Lattice constant c: theory against experiment

### CsFeMo2O8 (P-3m1)
| source | value | notes |
|---|---|---|
| PBE+U | 8.312 Å | calculated |
| r²SCAN | 7.992 Å | calculated |
| experiment | 8.012 Å | single crystal, single-crystal X-ray diffraction |

### YSeH (P-6m2)
| source | value | notes |
|---|---|---|
| HSE06 | 3.895 Å | calculated |
| r²SCAN | 3.918 Å | calculated |
| PBE | 3.917 Å | calculated |
| PBEsol | 3.846 Å | calculated |
| experiment | 3.888 Å | - |

### Sr2FeO3Br (P4/nmm)
| source | value | notes |
|---|---|---|
| r²SCAN+D3(BJ) | 15.11 Å | calculated |
| experiment | 15.152 Å | diffraction |

### Pd5GaP (P4/mmm)
| source | value | notes |
|---|---|---|
| r²SCAN | 6.795 Å | calculated |
| experiment | 6.735 Å | tetragonal |

### NaPrO2 (I41/amd)
| source | value | notes |
|---|---|---|
| PBEsol | 10.72 Å | calculated |
| experiment | 10.966 Å | tetragonal α-LiFeO2 structure |
| experiment | 10.961 Å | α-LiFeO2 type |

### 1144-type RbCaFe4As4 (P4/mmm)
| source | value | notes |
|---|---|---|
| PBE | 12.47 Å | calculated |
| experiment | 13.104 Å | - |

### PrRu3B2 (P6/mmm)
| source | value | notes |
|---|---|---|
| PBEsol | 2.952 Å | calculated |
| experiment | 3.015 Å | hexagonal CeCo3B2 type |
| experiment | 3.006 Å | hexagonal CeCo3B2 type |

### anti-Ruddlesden–Popper Ca4Bi2O
| source | value | notes |
|---|---|---|
| HSE06 | 16.55 Å | calculated |
| PBE | 16.63 Å | calculated |
| PBEsol | 16.35 Å | calculated |
| r²SCAN | 16.52 Å | calculated |
| experiment | 16.505 Å | - |